ZnHgS$_2$ [No. 156] was studied in PET-MAD-S 1.6 (machine-learned potential), where its mean atomic volume equals 22.7 A^3/atom. Within PET-OMAD-S (machine-learned potential), Li3Cl2I [I4/mmm] is found to have a mean atomic volume of 19.9 A^3/atom. Within PET-OMat-S+D3(BJ) (machine-learned potential), GaInSe$_2$ [No. 186] is found to have a mean atomic volume of 27.0 A^3/atom. niobium phosphide (NbP) [No. 187] was studied in PET-OMAD-S (machine-learned potential), where its mean atomic volume equals 15.5 A^3/atom. Ni$_6$CoMn [No. 123] was studied in DFT (PBEsol), where its mean atomic volume equals 10.6 A^3/atom. TiZrSrBaO$_6$ [No. 82] was studied in DFT (r2SCAN), where its mean atomic volume equals 13.4 A^3/atom. Within PET-OMat-S+D3(BJ) (machine-learned potential), zinc blende ZnTe is found to have a mean atomic volume of 28.2 A^3/atom. In the lab, ZnTe (F-43m) shows a volume of 28.22 Å³/atom (diffraction). Ni$_3$Pd$_2$Pt$_2$IrSi$_4$ [No. 6] was studied in SevenNet-0 (machine-learned potential), where its mean atomic volume equals 13.4 A^3/atom. Within DFT (PBE), copper manganese tin sulfide (Cu$_2$MnSnS$_4$) [No. 42] is found to have a mean atomic volume of 20.7 A^3/atom. Within SevenNet-l3i5 (machine-learned potential), cubic perovskite NbSrO$_3$ is found to have a mean atomic volume of 13.7 A^3/atom. Experiment gives NbSrO3 (Pnma) a volume of 13.07 Å³/atom (diffraction). Li$_2$BaGeS$_4$ [No. 121] was studied in DFT (r2SCAN), where its mean atomic volume equals 22.6 A^3/atom. Within PET-OMat-S (machine-learned potential), wurtzite aluminum arsenide [No. 186] is found to have a mean atomic volume of 23.6 A^3/atom. Experiment gives AlAs (F-43m) a volume of 22.67 Å³/atom (diffraction). calcite-type cadmium carbonate was studied in PBEsol+D3(BJ), where its mean atomic volume equals 11.3 A^3/atom. In experiments on CdCO3 (R-3c), the volume is 11.39 Å³/atom (diffraction). Within EAM (force field), Fe2CoNi [Cmcm] (remark: doubtful: it relaxed to a cell whose proportions differ from the given one's by over 8%) is found to have a mean atomic volume of 11.5 A^3/atom. Within DFT (PBEsol), Sn$_4$As$_3$ [No. 166] is found to have a mean atomic volume of 24.7 A^3/atom. In the lab, it shows a volume of 24.76 Å³/atom (diffraction). tantalum tetratelluride (TaTe$_4$) [No. 124] was studied in DFT (PBE), where its mean atomic volume equals 30.5 A^3/atom. Experiment gives TaTe4 (P4cc) a volume of 28.89 Å³/atom (diffraction). Within SevenNet-l3i5+D3(BJ) (machine-learned potential), α-quartz germanium dioxide is found to have a mean atomic volume of 13.8 A^3/atom. Experiment gives it a volume of 13.54 Å³/atom (298 K, diffraction). Within SevenNet-l3i5+D3(BJ) (machine-learned potential), Mg3ZnF8 [Immm] is found to have a mean atomic volume of 11.3 A^3/atom. Within GFN1-xTB (tight binding), In2Ga2AsP3 [Pm] is found to have a mean atomic volume of 24.2 A^3/atom. tetragonal barium molybdate was studied in DFT (PBE), where its mean atomic volume equals 17.5 A^3/atom. Experiment gives it a volume of 16.67 Å³/atom (298 K, diffraction). Ga2TeSe [P3m1] was studied in PBE+D3(BJ), where its mean atomic volume equals 27.1 A^3/atom. Within PET-MAD-S 1.6 (machine-learned potential), rubidium tetrafluoroaluminate (RbAlF$_4$) [No. 127] is found to have a mean atomic volume of 13.7 A^3/atom. As measured, it has a volume of 13.75 Å³/atom (diffraction). Within MACE-MPA-0 (machine-learned potential), Ga$_3$In$_2$As$_5$ [No. 5] is found to have a mean atomic volume of 26.1 A^3/atom. Within DFT (PBEsol), B19 AuTi [No. 51] is found to have a mean atomic volume of 16.2 A^3/atom. Measurements on AuTi (Pm-3m) find a volume of 17.23 Å³/atom (diffraction).